Computed values

- TiSiN2O (Cc, no. 9), [001] axis strained uniaxially by -0.5%: PBEsol cell length a 9.550 Å, lattice parameter b 5.818 Å, lattice parameter c 5.061 Å, volumetric mass density 2.834 g/cm^3, average nearest-neighbor distance ⟨d_NN⟩ 1.709 Å, d_min(Ti–first shell) 1.811 Å
- fluorite-type SnO2 (Fm-3m), on the lattice of ZrO2: PBEsol (remark: doubtful: the gap is so narrow that the bands may be inverted) effective mass of electrons 0.12 m_e [experimental value: unstrained SnO2 (P42/mnm): electron mass = 0.3 m_e (density-of-states)]
- InSe, ultrathin sheet: PBE cell length a 4.078 Å, average nearest-neighbor distance ⟨d_NN⟩ 2.679 Å, thickness t measured between outermost atomic centres 5.378 Å
- HfTiSn3S5Se5 (P3m1): r2SCAN+rVV10 theoretical band-gap energy 0.29 eV
- InScYN3 (P3m1, no. 156): PBE effective mass of electrons 0.47 m_e
- SrCaTi2O6 (Cmmm), +2% biaxial strain in the (001) plane: PBEsol+U theoretical E_g^dir 2.410 eV
- Tl3AsSe3 (R3m, no. 160): LDA volume per atom 26.3 Å³/atom [experimental value: volume = 28.50 Å³/atom (diffraction)]
- ZnCl2 (Pna21, no. 33): PBEsol longest Zn bond length in the first coordination shell 2.272 Å
- WS2, ultrathin sheet, ε_biax = +2.4% in plane: Stillinger-Weber (force field) E_strained − E_unstrained 14.69 meV/atom, mean normal membrane stress (tension positive) 3.324 N/m
- PtPdF6 (R-3, no. 148): PET-OMat-S (machine-learned potential) compression modulus 34 GPa
- Ni2ThSi2 (I4/mmm, no. 139): PET-OMat-S (machine-learned potential) compression modulus 149 GPa
- ordered Hf0.5Ti0.5S2 (P2/m, no. 10), fixed HfZrS4 cell: LDA theoretical E_g^dir 0.334 eV
- Hf3SnO8 (P3m1, no. 156), (10-10) biaxial strain, ε = -2%: PBE effective mass of electrons 1.02 m_e
- GaCoBa3O6 (R-3c, no. 167): PBE+U volume per atom 14.8 Å³/atom
- Mg2SSe (P3m1), at 4 GPa: GW (G0W0 from LDA) theoretical E_g^dir 4.245 eV
- WMoO6 (P4cc), +2% biaxial strain in the (110) plane: PBEsol lattice strain perpendicular to the (110) planes 1.248 %
- Al5Co2MnPtCu (Pm): PET-OMat-S (machine-learned potential) volume per atom 12.8 Å³/atom
- ordered Hf0.5Zr0.5N (P4/mmm, no. 123), (001) in-plane biaxial strain of +1.6%, no out-of-plane cell relaxation: WC density of states N(E) averaged over approximately E_F ± 0.2 eV 0.319 states/eV per atom, average electron speed at the Fermi level 9.868 10⁵ m/s
- MoSe2, ultrathin sheet, ε_biax = -3% in plane: PBE average nearest-neighbor distance ⟨d_NN⟩ 2.524 Å, thickness t measured between outermost atomic centres 3.414 Å, d_min(Mo–first shell) 2.524 Å, longest Mo bond length in the first coordination shell 2.524 Å
- ordered In0.5Ga0.5N (P3m1, no. 156), (10-10) biaxial strain, ε = -1%: GFN1-xTB (tight binding) lowest ω_opt(Γ) (< 0 if imaginary) 77.50 cm⁻¹
- Mn2SbNbO7 (Ima2, no. 46): PBE+U volume per atom 13.1 Å³/atom
- HfSi7C8 (P3m1, no. 156): PBEsol ΔH_f -0.19 eV/atom
- RuSnSr2O6 (I4/m, no. 87): vdW-DF theoretical band-gap energy 0.00 eV
- TlY2P3 (P-6m2, no. 187), fixed Y2InP3 cell: PBEsol density of states N(E) averaged over approximately E_F ± 0.2 eV 0.274 states/eV per atom